Computed values

Formula; Space group; Case; Functional; Remark; Result; experiment
KNaWCl6; F-43m, #216; -; WC; -; atomic volume 24.3 Å³/atom; -
cubic SrTiO3; Pm-3m; +2% biaxial strain in the (001) plane, other dimensions held; GW (G0W0@LDA); -; theoretical Eg 3.30 eV; unstrained SrTiO3 (Pm-3m): band gap = 3.2 eV (bulk)
Pd5IrGeSi2; Amm2, #38; biaxial ε∥ = -1.5%, (010) plane; r2SCAN; -; "mean density of states in a window of roughly ±0.2 eV centred on EF 0.344 states/eV per atom; E(ε) − E(0) 2.272 meV atom⁻¹; ⟨σ∥⟩ (tension positive) -1.431 GPa"; -
TiV2NbO8; Pmmm, #47; uniaxially strained by -1.6% along [100]; PBE; -; "longest center-to-vertex distance in the O coordination polyhedron 2.013 angstrom; average lateral strain 0.510 %"; -
TaNb2ZrN4; R3m; -; LAK; -; mean density of states in a window of roughly ±0.2 eV centred on EF 0.409 states/eV per atom; -
PtSiCSn; P3m1, #156; -; rev-vdW-DF2; -; "unit-cell edge length a 3.265 angstrom; lattice parameter c 14.09 angstrom; density 9.037 g/cm³; mean nearest-neighbour distance 2.139 angstrom; min. Sn–1NN distance 2.153 angstrom; longest center-to-vertex distance in the Sn coordination polyhedron 2.220 angstrom"; -
Li2FeCr3O8; Cc, #9; -; PBE+U; -; enthalpy of formation -2.12 eV/atom; -
Mg2GaAl3O8; Cm, #8; uniaxially strained by -1.2% along [010]; LDA; -; theoretical smallest direct gap 3.421 eV; -
KLaTi2O6; P4/mmm, #123; biaxial ε∥ = -1.6%, (001) plane; PBE; doubtful; hole conductivity effective mass (directional harmonic mean) 1.181 m0; -
Hf2Ti3N5; R-3m; +2% biaxial strain in the (0001) plane; PBE+SOC; -; mean density of states in a window of roughly ±0.2 eV centred on EF 0.393 states/eV per atom; -
3R-tungsten disulfide; R3m, #160; -; vdW-DF-cx; -; "G_VRH 46.33 GPa; Young's modulus (Voigt–Reuss–Hill average) 111.5 GPa; elastic stiffness coefficient c11 248.8 GPa; elastic stiffness coefficient c12 54.63 GPa; elastic stiffness coefficient c13 15.25 GPa"; WS2 (P63/mmc): Young's modulus = 302.4 GPa (monolayer)
purple plague; P-3m1, #164; -; PBEsol; -; atomic volume 16.7 Å³/atom; AuAl2 (Fm-3m): volume = 18.00 Å³/atom (diffraction)
PbZnTe2; P-6m2, #187; -; LDA; -; theoretical smallest direct gap 0.595 eV; -
zincblende iron(II) oxide; -; at the lattice parameters of ZnO; PBEsol; -; total magnetic moment per atom 2.00 μB/atom; -
ZrTi5N6; C2/m, #12; uniaxially strained by +1% along [100]; PBEsol; -; atomic volume 9.8 Å³/atom; -
Sn4S7Se; R3m; +1% uniaxial strain along [0001]; PBE; -; atomic volume 25.0 Å³/atom; -
TiMn2; P63/mmc, #194; biaxial ε∥ = -1.2%, (0001) plane; PBEsol; -; total magnetic moment per atom 0.00 μB/atom; -
MgCd2Zn3O6; P3m1, #156; biaxial ε∥ = -1%, (0001) plane; PBE; doubtful: the gap is so narrow that the bands may be inverted; hole conductivity effective mass (directional harmonic mean) 0.493 m0; -
RuNiCoAl2; I4mm, #107; -; PBE; -; enthalpy of formation -0.25 eV/atom; -
NiCuSbAs; P3m1, #156; -; PET-OMat-S (machine-learned potential); -; K0 99 GPa; -
CaEuAl8; Cmmm; -; r2SCAN; -; total magnetic moment per atom 0.69 μB/atom; -
GaLuO3; Imm2; -; r2SCAN; doubtful; hole conductivity effective mass (directional harmonic mean) 1.003 m0; -
fcc rhodium; -; -; LDA; -; atomic volume 13.3 Å³/atom; volume = 13.75 Å³/atom (diffraction)
CoNiCu2; R-3m, #166; -; PBEsol; -; "Drude plasma frequency for light polarized along c 4.930 eV; (ρλ)_avg over directions 6.705 10⁻¹⁶ Ω m²; ρλ perpendicular to the c-axis 5.652 10⁻¹⁶ Ω m²; ρλ along the c-axis 10.69 10⁻¹⁶ Ω m²"; -